First-principles data

PET-MAD-S 1.6 (machine-learned potential) gives B1 LiCl (remark: without LO-TO splitting) a highest-frequency Γ mode without LO–TO splitting of 189 1/cm. In the lab, LiCl (Fm-3m) shows a highest zone-centre phonon of 201 cm⁻¹ (film, far-infrared transmission).
r²SCAN+rVV10 predicts that LiGaGe-type LiZnSb has a cell volume per atom of 20 Å^3/atom.
PET-OMAD-S (machine-learned potential) gives Ba2CaWO6 (space group I4/m) an arithmetic mean of the Voigt and Reuss shear moduli of 51.98 GPa, a VRH Young's modulus of 135.9 GPa, an elastic tensor component C11 of 193.7 GPa, an elastic tensor component C12 of 79.95 GPa, an elastic tensor component C13 of 70.91 GPa and an elastic tensor component C33 of 227.4 GPa.
PBE gives GeScInSe4 (space group I-4m2) a cell volume per atom of 25 Å^3/atom.
PBE+U predicts that CsVSe2O6 (space group Cc) has a length of lattice vector a of 5.535 Å, a cell length b of 9.580 Å, a cell parameter along the c axis of 14.27 Å and a β (conventional cell) of 91.30 deg.
MACE-MPA-0 (machine-learned potential) gives α-PbO2-type TiO2 (uniaxial strain ∥ [001]: +1.6%) a cell volume per atom of 11 Å^3/atom. In experiments on unstrained TiO2 (P42/mnm), the volume is 10.38 Å³/atom (diffraction).
rVV10 gives TaPtSe4 (space group P2/m) a formation energy per atom of -0.4 eV/atom.
r²SCAN+rVV10 gives a sheet of NbW2S6 (+1% biaxial strain in its plane) a work function of 6.0 eV.